First-principles data

Task: estimate the PET-OMat-S (machine-learned potential) result for Co$_{2}$NiTe$_{4}$ (space group Fd$\bar{3}$m).
Answer: lowest optical phonon at the zone centre (negative if imaginary) 82.94 cm⁻¹

Task: estimate the PET-OMat-S (machine-learned potential) result for PbCdLi$_{2}$ (space group Fm$\bar{3}$m).
Answer: volume 20.2 Å³ per atom
Experimentally, it has a volume of 18.71 Å³/atom (diffraction).

Q: What does DFT-PBE give for CoIr$_{2}$FeTi$_{4}$ (space group R$\bar{3}$m)?
A: The density of states within about 0.2 eV of the Fermi level is 0.607 states/eV per atom, the spin polarisation near the Fermi level is 48.87 % and the largest spin moment on one atom is 1.367 μB.

Task: estimate the PET-OMAD-S (machine-learned potential) result for Ti$_{4}$C$_{3}$N (space group Pm$\bar{3}$m) (keeping the Hf$_{4}$C$_{3}$N lattice).
Answer: shear modulus (Hill average) 93.64 GPa, Young's modulus (Hill average) 219.8 GPa, elastic constant C11 188.9 GPa, elastic constant C12 74.08 GPa, elastic constant C44 130.0 GPa and Poisson's ratio (Hill average) 0.174

Task: estimate the Stillinger-Weber (force field) result for Zn$_{3}$Cd$_{3}$S$_{5}$Te (space group P3m1).
Answer: elastic constant C44 27.39 GPa, Poisson's ratio (Hill average) 0.322, longitudinal speed of sound in a polycrystal 5.187 km/s, transverse speed of sound in a polycrystal 2.660 km/s and elastic Debye temperature 310.0 K

Q: What does DFT-PBEsol give for Al$_{2}$Cu$_{3}$Ni$_{3}$ (space group P$\bar{4}$m2) (biaxial ε$_{∥}$ = -1%, (110) plane)?
A: The strain normal to the (110) plane is 0.849 %.

Q: What does DFT-PBE give for ordered LiGa$_{0.5}$Al$_{0.5}$Ge (space group R3m) (shear strain of +3.6% between the [11$\bar{2}$0] and [0001] directions)?
A: The energy relative to the unstrained cell is 3.123 meV/atom and the shear stress is 1.504 GPa.

Task: estimate the rev-vdW-DF2 result for CdCl2-type manganese(II) chloride (remark: not the ground state).
Answer: lowest optical phonon at the zone centre (negative if imaginary) 136.9 cm⁻¹

Q: What does rev-vdW-DF2 give for NiCoSi$_{4}$ (space group R$\bar{3}$m) (-1.5% [0001] uniaxial strain)?
A: The density of states within about 0.2 eV of the Fermi level is 0.189 states/eV per atom, the energy relative to the unstrained cell is 2.454 meV/atom and the uniaxial stress, positive in tension is -4.089 GPa.

Q: What does DFT-r2SCAN give for an atomically thin sheet of ordered GaTe$_{0.5}$Se$_{0.5}$?
A: The mean in-plane Young's modulus of the sheet is 68.46 N/m.

Q: What does SevenNet-0 (machine-learned potential) give for Ni$_{9}$Fe$_{2}$Mn (space group P$\bar{3}$m1) (ε = +1.5% along [1$\bar{1}$00], all other strain components zero)?
A: The energy relative to the unstrained cell is 2.167 meV/atom and the uniaxial stress, positive in tension is 4.074 GPa.

Q: What does DFT-PBEsol give for AlGa$_{2}$BAs$_{4}$ (space group Pm)?
A: The density is 4.885 g/cm³, the mean distance to the nearest neighbour is 2.269 Å, the lattice constant a is 6.361 Å, the lattice constant b is 3.819 Å, the lattice constant c is 6.674 Å and the β of the conventional cell is 90.12 °.

Q: What does HSE03 give for ScAlN2 (space group P3m1) (at 3 GPa)?
A: The calculated band gap is 4.26 eV.

Q: What does DFT-PBEsol give for SnHf$_{2}$Sr$_{3}$O$_{9}$ (space group P$\bar{3}$m1)?
A: The lattice constant a is 5.775 Å, the lattice constant c is 7.073 Å, the density is 7.173 g/cm³, the mean distance to the nearest neighbour is 2.210 Å, the shortest distance from Hf to its first shell of neighbours is 2.041 Å and the longest distance from Hf to its first shell of neighbours is 2.045 Å.

Q: What does HSE06@PBE give for ordered LiTa$_{0.5}$Nb$_{0.5}$O$_{3}$ (space group Amm2)?
A: The calculated band gap is 5.35 eV.

Q: What does PET-OMAD-S (machine-learned potential) give for HfO2 (space group P42/nmc) (+1.5% uniaxial strain along [100]) (remark: without LO-TO splitting)?
A: The top optical phonon is 651 cm⁻¹.
In experiments on unstrained HfO2 (P21/c), the highest zone-centre phonon is 773 cm⁻¹ (Raman scattering).

Q: What does DFT-PBE give for GaRu3C (space group Pm-3m)?
A: The density is 9.854 g/cm³, the mean distance to the nearest neighbour is 2.175 Å, the lattice constant a is 4.018 Å and the mean distance from the Ga site to its 12 nearest neighbours is 2.841 Å.

Q: What does DFT-PBE give for SnPb$_{3}$Se$_{4}$ (space group P4/mmm) (+1.6% [110] uniaxial strain)?
A: The volume is 29.9 Å³ per atom.

Q: What does DFT-PBE give for ordered Ga$_{1.5}$Al$_{0.5}$O$_{3}$ (space group R32) (R32-type order, 38% pairs of dissimilar atoms)?
A: The volume is 9.8 Å³ per atom.

Q: What does MS2 give for InGaNAs (space group R3m) (+2% biaxial strain in the (11-20) plane)?
A: The density of states within about 0.2 eV of the Fermi level is 0.336 states/eV per atom.

Task: estimate the DFT-PBEsol result for SnSiO4 (space group Cmmm) (+3% biaxial strain in the (001) plane) (remark: without LO-TO splitting).
Answer: top optical phonon 769 cm⁻¹

Task: estimate the DFT-r2SCAN result for ordered Mg$_{0.5}$Cd$_{0.5}$SnO$_{3}$ (space group R3) (ε = +4.5% along [0001], all other strain components zero).
Answer: mean electron mass 0.25 electron masses

Task: estimate the DFT-r2SCAN result for CuAu-I ordered In$_{0.5}$Ga$_{0.5}$As.
Answer: calculated band gap 0.31 eV
When In0.5Ga0.5As (alloy, F-43m) is measured, the band gap is 0.72 eV (polycrystal, 300 K, direct, n = 5e16 to 2.5e18 cm-3, photoconductivity).

Q: What does DFT-PBE give for an atomically thin sheet of SnTiSe$_{4}$ (isotropic in-plane strain of -1.5%)?
A: The density of states within about 0.2 eV of the Fermi level is 0.196 states/eV per atom.